C2H2K2N8O5 (Pnna): theory against experiment

### Volume
| source | value | notes |
|---|---|---|
| r2SCAN+rVV10 | 11.83 Å³/atom | calculated |
| expt. | 12.18 Å³/atom | 153 K, diffraction |